DFT results

perovskite KNiF3 (Pm-3m) / r2SCAN+D3 / C33 178 GPa / C44 39.4 GPa / C66 39.4 GPa
TbInO3 (P6_3cm) / PBE+D3 / volume per atom 14.3 Å³ per atom; vs measured: volume = 14.14 Å³/atom (273 K, diffraction)
α-MoO3 / BLYP (remark: it relaxed far from the starting structure) / calculated E_gap 1.92 eV; vs measured: band gap = 2.9 eV (crystalline)
La2ZrS5 (Pnma) / r²SCAN / volume per atom 22.2 Å³ per atom; vs measured: volume = 21.71 Å³/atom (100 K, diffraction)
BaY2CuO5 (Pnma) / r2SCANh / calculated E_gap 3.03 eV
SiP2O7 (Pa-3) / PBEsol (remark: without LO-TO splitting) / highest-frequency Γ mode without LO–TO splitting 1327 1/cm; vs measured: highest zone-centre phonon = 1234 cm⁻¹ (cubic, polycrystal, Ag mode, Raman spectroscopy)
zinc-blende ZnS (F-43m) / SCAN / isotropic shear modulus 36.5 GPa / isotropic Young's modulus 95.6 GPa / Poisson's ratio (polycrystalline average) 0.308 / C11 114 GPa / C12 68.0 GPa / C13 68.0 GPa; vs measured: shear modulus = 33 GPa (cubic, polycrystal, 293 K, isotropic average from single-crystal data), Young's modulus = 75 GPa (zincblende), Poisson's ratio = 0.29 (sphalerite, CVD material), C11 = 104.62 GPa (cubic, single crystal, 298 K, constant E), C12 = 65.34 GPa (cubic, single crystal, 298 K)
BaNd2ZnO5 (I4/mcm) / r²SCAN / cell parameter a 6.771 Å / unit cell dimension c 11.561 Å; vs measured: a = 6.76, c = 11.546 Å (tetragonal, x-ray powder Rietveld refinement)
K4Nb6O17 (Pna2_1) / PBE+D3 (remark: the highest polar mode's) / ωTO(Γ) 900 1/cm
Pb4V2O4(Se2O5)(SeO3)4 (Fdd2) / B3LYP / calculated E_gap 4.09 eV
B1 SrO / BLYP / cell parameter a 5.248 Å; vs measured: a = 5.134 Å (rock-salt)
α-Mn3O4 / MS2 / Mn spin magnetic moment ms 3.88 μB; vs measured: ordered moment = 3.78 μB (hausmannite, for Mn, 29 K, tetrahedral A site)